Computed values

With PBEsol, we obtain for PtAgCuAl in Pmmm (+1% biaxial strain in the (001) plane) (remark: doubtful) an out-of-plane strain ε⊥ for the (001) orientation of -1.200 %. Calculations on Mg1 O8 Tc4 in R-3m, No. 166 (at the lattice parameters of MgMn4O8) with MS2 yield a DOS within ~0.4 eV of EF of 0.474 states/eV per atom. With PBE, we obtain for H1 I1 K1 Li1 in P4mm, No. 99 (-1.5% isotropic strain within the (100) plane) (remark: doubtful) an average electron effective mass of 0.56 m0. With PBE, we obtain for Ga1 In1 N4 Y2 in I-4m2, No. 119 (at the lattice parameters of Y2ScInN4) a mean nearest-neighbour (NN) spacing of 2.310 angstrom and a mean bond length between the Ga site and its 6 nearest neighbours of 2.335 angstrom. With LDA, we obtain for B1 P1 in P-6m2, No. 187 an atomic volume of 15.4 A^3/atom. Experiment gives B1 P1 (F-43m) a volume of 11.68 Å³/atom (diffraction). Calculations on Co2 Fe1 Mn1 Ni4 in P-4m2, No. 115 with r²SCAN yield a DOS within ~0.2 eV of EF of 0.656 states/eV per atom, a spin polarization P close to the Fermi level of -56.67 % and a max. atomic spin moment ms of 3.449 μB. Calculations on Ti3W2VN6 in Amm2 (at 4 GPa) with LDA yield a DOS within ~0.4 eV of EF of 0.404 states/eV per atom. Calculations on As1 O8 P1 Sc2 in I-4m2, No. 119 with r²SCAN yield an a-axis lattice constant of 6.679 angstrom, a c lattice constant of 5.969 angstrom, a density of 4.039 g cm⁻³, a mean nearest-neighbour (NN) spacing of 1.705 angstrom, a min. Sc–1NN distance of 2.114 angstrom and a maximum first-shell bond length around scandium of 2.333 angstrom. With PBE+SOC, we obtain for EuGe2-type CaSi2 a DOS within ~0.2 eV of EF of 0.195 states/eV per atom and an average vF of 6.476 10⁵ m/s. Calculations on Bi1 Mn1 S3 in C2/m, No. 12 with rev-vdW-DF2 yield a ΔEf of -0.47 eV per atom. Calculations on Ag1 Al2 Co1 in P4/mmm, No. 123 with MACE-MPA-0 (machine-learned potential) (remark: without LO-TO splitting) yield a top zone-centre optical mode of 344 cm^-1. With PBE, we obtain for Ni1 P1 V1 in F-43m, No. 216 a net spin moment of 0.59 μB/atom. With PBEsol, we obtain for Cr4 Mg1 Ni1 O8 in F-43m, No. 216 (+2.4% isotropic strain within the (111) plane) an a-axis lattice constant of 8.362 angstrom, a density of 4.766 g cm⁻³, a mean nearest-neighbour (NN) spacing of 1.977 angstrom, a min. O–1NN distance of 1.953 angstrom, a maximum first-shell bond length around oxygen of 2.008 angstrom and an out-of-plane strain ε⊥ for the (111) orientation of -2.248 %. Calculations on K2 Nb1 O6 Ta1 in P4/mmm, No. 123 (sheared by +5.4% between the [001] and [100] axes) with PBEsol (remark: doubtful) yield a directionally averaged hole effective mass (harmonic mean) of 1.496 m0. With PBE, we obtain for Pb4 S1 Se1 Te2 in C2/m, No. 12 a ΔEf of -0.48 eV per atom. Calculations on Pb1 Se2 Zn1 in I4/mcm, No. 140 with LDA (remark: doubtful: it includes the strain energy of another functional's geometry) yield a ΔEf of -0.46 eV per atom.